Computed values

Mg1 O2 Zn1 (Pmc21) was studied in DFT-r2SCAN, where its static dielectric constant equals 7. Within DFT-r2SCAN, In2 N5 Sc2 Y1 (Imm2) is found to have a static dielectric constant of 49. Within DFT-PBE, wurtzite MgTe (P63mc) (+3% biaxial strain in the (10-10) plane) is found to have a static dielectric constant of 8. In the lab, unstrained MgTe (β, wurtzite, P63mc) shows a static permittivity of 6.1. Within PBE+D3(BJ)-ATM, rutile TiO2 (P42/mnm) (-2.4% uniaxial strain along [001]) is found to have a static dielectric constant of 447. In experiments on unstrained TiO2 (rutile, P42/mnm), the static permittivity is 90 (microwave substrate). Mg3 S3 Se1 Zn1 (Pmm2) was studied in DFT-PBEsol, where its static dielectric constant equals 7. As1 Ca2 Cl1 (P3m1) was studied in DFT-PBEsol, where its static dielectric constant equals 10. Be1 Br1 Cl1 (Pbam) (-3% uniaxial strain along [001], other dimensions held) was studied in PBE+D3(BJ), where its static dielectric constant equals 4. Al1 Ga1 N3 Y1 (Cm) (+3% uniaxial strain along [100]) was studied in DFT-PBE, where its static dielectric constant equals 14. Within DFT-PBEsol, γ-P3N5 (Imm2) (-3.6% uniaxial strain along [001], other dimensions held) is found to have a static dielectric constant of 11. In the lab, P3N5 (amorphous) shows a static permittivity of 4.4 (film, 298 K, plasma-deposited, independent of frequency). Be1 O2 Zn1 (P3m1) was studied in DFT-PBE, where its static dielectric constant equals 10. Within DFT-PBEsol, Al1 K1 Mo2 O8 (P-3m1) (at 1.5 GPa) is found to have a static dielectric constant of 7. Within DFT-PBEsol, Mg3PAs (Pmm2) (+3% biaxial strain in the (010) plane, other dimensions held) (remark: doubtful) is found to have a static dielectric constant of 15. As1 Ba2 Br2 Cs1 (P-6m2) was studied in DFT-PBE (remark: doubtful), where its static dielectric constant equals 13. Within DFT-r2SCAN, rock-salt MgSe (+1.5% uniaxial strain along [110], other dimensions held) is found to have a static dielectric constant of 18. Within DFT-PBE, cubic K2SiF6 (Fm-3m) (+1.6% uniaxial strain along [001]) is found to have a static dielectric constant of 6. Within DFT-PBEsol, calcite-type AlBO3 is found to have a static dielectric constant of 8. Within DFT-r2SCAN, F6 Pt1 Rb2 (P-3m1) is found to have a static dielectric constant of 5. Cd1 Cl2 (R-3m) (-1% biaxial strain in the (0001) plane) was studied in r2SCAN+D3(BJ)-ATM, where its static dielectric constant equals 6. Within DFT-PBE, Cd1 O4 Rh2 (Fd-3m) (on the lattice of ZnRh2O4) (remark: doubtful) is found to have a static dielectric constant of 12. argutite (GeO2) (-1.2% biaxial strain in the (001) plane) was studied in DFT-PBEsol, where its static dielectric constant equals 13. In experiments on unstrained GeO2 (P42/mnm), the static permittivity is 14.5 (single crystal, in the basal plane, infrared reflectance). Within DFT-PBE, 4H-SiC (+1.2% biaxial strain in the (0001) plane) is found to have a static dielectric constant of 11. Measurements on unstrained SiC (4H, P63mc) find a static permittivity of 9.7 (300 K). Within DFT-PBEsol, CsLuC2O6 (C2/c) (at 10 GPa) is found to have a static dielectric constant of 8. C2 Si1 Ti1 (P3m1) (+0.5% uniaxial strain along [0001]) was studied in DFT-PBEsol (remark: doubtful), where its static dielectric constant equals 23. Cd2 S2 Se1 Zn1 (P3m1) was studied in DFT-PBE (remark: doubtful), where its static dielectric constant equals 11. GeHf5N8 (Pm) was studied in DFT-PBEsol, where its static dielectric constant equals 14. beta-NaFeO2-type MgSiN2 (+1.2% biaxial strain in the (010) plane) was studied in DFT-PBEsol, where its static dielectric constant equals 9. Measurements on unstrained MgSiN2 (Pna21) find a static permittivity of 10 (powder). γ-GaSe (R3m) was studied in PBE+D3(BJ) (remark: doubtful), where its static dielectric constant equals 10. Experimentally, GaSe (phase not stated) has a static permittivity of 6.2 (along c). C (Fd-3m) (-0.5% biaxial strain in the (001) plane) was studied in PBE+D4, where its static dielectric constant equals 6. As measured, C (diamond, Fd-3m) has a static permittivity of 5.5 (undoped). Within DFT-r2SCAN, Al5 As1 P4 (I-4) is found to have a static dielectric constant of 10. α-LiH2N (-4.5% biaxial strain in the (110) plane) was studied in r2SCAN+D4, where its static dielectric constant equals 6. Within DFT-PBE, Hf1 O4 Zr1 (Cmmm) is found to have a static dielectric constant of 34. As measured, Hf0.5Zr0.5O2 (alloy, Pca21) has a static permittivity of 33.66 (at 100 kHz, 12 nm ALD ferroelectric film between TiN electrodes, annealed at 500 °C, from butterfly-shaped voltage sweep, capacitance-voltage). ZrTiCo2Sb2 (P-4m2) was studied in DFT-PBEsol (remark: doubtful), where its static dielectric constant equals 30.